DFT results

compound, symmetry, case, method, remark, result, measured
GeSi2N4, Pm, -3.6% biaxial strain in the (100) plane, r2SCAN+rVV10, -, calculated band gap 4.5 eV, -
SnSi4Ge5, I-4m2, -, DFT (PBE), -, bulk modulus B_0 67 GPa, -
Ga2B3N4P, "R3m, #160", -, DFT-LDA, -, calculated band gap 0.0 eV, -
CaCO3, "Pnma, #62", -, DFT (PBE), doubtful, hole effective mass (harmonic mean over directions) 2.867 m₀, -
Pb3HfTi2O9, "Cmmm, #65", under 6 GPa, DFT (PBEsol), -, volume 12 A^3/atom, -
Th2Tl, "I4/mcm, #140", -, SevenNet-l3i5 (machine-learned potential), -, volume 31 A^3/atom, -
AlB5N6, "Amm2, #38", -, PBE+D3(BJ), -, effective mass of electrons 0.93 m₀, -
YSc6InN8, "Pmm2, #25", -, DFT (PBE), -, a-axis lattice constant 3.249 Å; lattice constant b 4.608 Å; unit-cell edge length c 12.98 Å; crystallographic density D_x 5.004 g/cc; mean nearest-neighbor separation 2.256 Å; shortest Sc–neighbor distance in the first coordination shell 2.219 Å, -
LaAgHf2O6, "P4/mmm, #123", under 8 GPa, DFT (PBE), -, volume 13 A^3/atom, -
Sn4SSeTe2, P2/m, -3% biaxial strain in the (001) plane, DFT (PBE), -, volume 28 A^3/atom, -
Zn2Cd2HgSe5, P3m1, -, PET-MAD-S 1.6 (machine-learned potential), without LO-TO splitting, ω_max(Γ) 230 cm⁻¹, -
PbSiI6, "C2, #5", -, revPBE+D3(BJ), -, calculated direct band gap 0.786 eV, -
cinnabar-type HgSe, -, +2.25% biaxial strain parallel to (0001), PET-MAD-S 1.6+D3(BJ) (machine-learned potential), -, "E_strained − E_unstrained 2.693 meV/atom; average in-plane normal stress (+ tensile, − compressive) 0.676 GPa", -
TiCo6Ge6, "P6/mmm, #191", +2% biaxial strain parallel to (11-20), DFT (PBE), -, volume 13 A^3/atom, -
In3GaP3Sb, "Pmm2, #25", -, DFT (PBEsol), without LO-TO splitting, ω_max(Γ) 330 cm⁻¹, -
HfZrTiSe6, -, "freestanding sheet, biaxial in-plane strain ε = -0.75%", DFT (PBEsol), -, E_strained − E_unstrained 0.835 meV/atom; mean in-plane 2D stress (positive = tensile) -0.234 N/m, -
Mg2CdZnSe4, "P4/mmm, #123", -, PW91, doubtful, average DOS within approximately ±0.2 eV of the Fermi level 0.110 states/eV per atom, -
hcp Cu, -, -, DFT (PBEsol), -, crystallographic density D_x 9.199 g/cc; mean nearest-neighbor separation 2.531 Å; a-axis lattice constant 2.532 Å; unit-cell edge length c 4.131 Å; mean Cu-site bond distance (CN = 12) 2.531 Å, "Cu (fcc, Fm-3m): density 8.9 g/cm³"
Sr2ZrSnO6, "P4/mcc, #124", -, rigid-ion Morse (force field), -, volume 14 A^3/atom, -
CsKH6SnO6, "R3, #146", +1% biaxial strain parallel to (0001), DFT (PBE), -, calculated band gap 3.4 eV, -
vacancy-ordered double perovskite Cs2TiCl6, -, -, DFT (PBE), -, volume 33 A^3/atom, volume 29.64 Å³/atom (diffraction)
ordered BeSe0.25S0.75, "P-43m, #215", -, HSE06@PBE, -, calculated band gap 3.5 eV, -
Ba2ScNbO6, Amm2, -, r2SCAN meta-GGA, -, crystallographic density D_x 5.935 g/cc; mean nearest-neighbor separation 2.138 Å; a-axis lattice constant 8.255 Å; lattice constant b 5.861 Å; unit-cell edge length c 5.882 Å; mean Sc-site bond distance (CN = 6) 2.118 Å, -
Ni4GeSi3, Pm, +1.5% shear strain between [100] and [001], DFT (PBE), -, average DOS within approximately ±0.2 eV of the Fermi level 0.300 states/eV per atom; E_strained − E_unstrained 1.110 meV/atom; σ_shear 1.867 GPa, -